First-principles data

At the PBE level, Y4HfZr3O14 [No. 166] shows a volume per atom of 13 Å³/atom. According to rev-vdW-DF2, In2TeSe [No. 8] has a volume per atom of 33 Å³/atom. According to PBE, tetragonal lanthanum dicarbide [No. 139] has a volume per atom of 17 Å³/atom. In experiments on LaC2 (I4/mmm), the volume is 16.95 Å³/atom (diffraction). At the PBE level, BaSr3 [Fm-3m] shows a volume per atom of 59 Å³/atom. At the SevenNet-0 (machine-learned potential) level, Ba2SrTi3O9 [P-3m1] shows a volume per atom of 13 Å³/atom. According to MACE-MPA-0 (machine-learned potential), FeNiSi2 [No. 31] has a volume per atom of 12 Å³/atom. At the PET-OMat-S+D3(BJ) (machine-learned potential) level, Hf3S5Se [R3] shows a volume per atom of 22 Å³/atom. At the PBEsol level, cadmium hafnate [No. 161] shows a volume per atom of 13 Å³/atom. According to rev-vdW-DF2, Nb2MoWS4Se4 [No. 6] has a volume per atom of 20 Å³/atom. According to PET-MAD-S 1.6 (machine-learned potential), Tl6SiGeF14 [No. 65] has a volume per atom of 17 Å³/atom. At the revPBE level, K2NiF4-type Sr2VO4 shows a volume per atom of 14 Å³/atom. As measured, it has a volume of 13.22 Å³/atom (diffraction). According to PBEsol, Lu2TaNbO8 [No. 3] has a volume per atom of 12 Å³/atom. At the PBE level, Co2AlFe [No. 123] shows a volume per atom of 12 Å³/atom. According to PET-OMAD-S (machine-learned potential), rock-salt YSe [Fm-3m] has a volume per atom of 23 Å³/atom. Experiment gives it a volume of 23.76 Å³/atom (diffraction). According to PBE, La2Ni3PdZn3Ge3 [No. 156] has a volume per atom of 18 Å³/atom. At the PBEsol level, YHfNi4 [No. 216] shows a volume per atom of 14 Å³/atom. At the PBE level, Mn2SbBi [No. 187] shows a volume per atom of 22 Å³/atom. At the PBE level, Ga4AlAs3Sb2 [No. 8] shows a volume per atom of 26 Å³/atom. According to PET-OMat-S (machine-learned potential), α-CsCl [Pm-3m] has a volume per atom of 37 Å³/atom. Measurements on it find a volume of 35.04 Å³/atom (diffraction). At the r²SCAN level, simple cubic silicon shows a volume per atom of 16 Å³/atom. As measured, Si (Fd-3m) has a volume of 20.02 Å³/atom (300 K, diffraction). At the PBE+D3(BJ) level, β-indium monoselenide [No. 194] shows a volume per atom of 29 Å³/atom. At the PBEsol level, cadmium indium selenide [No. 111] shows a volume per atom of 28 Å³/atom. At the MACE-MPA-0 (machine-learned potential) level, NaInSe2 [No. 166] shows a volume per atom of 25 Å³/atom. As measured, it has a volume of 23.79 Å³/atom (diffraction). According to WC, Mg3Sb2P4 [No. 215] has a volume per atom of 26 Å³/atom.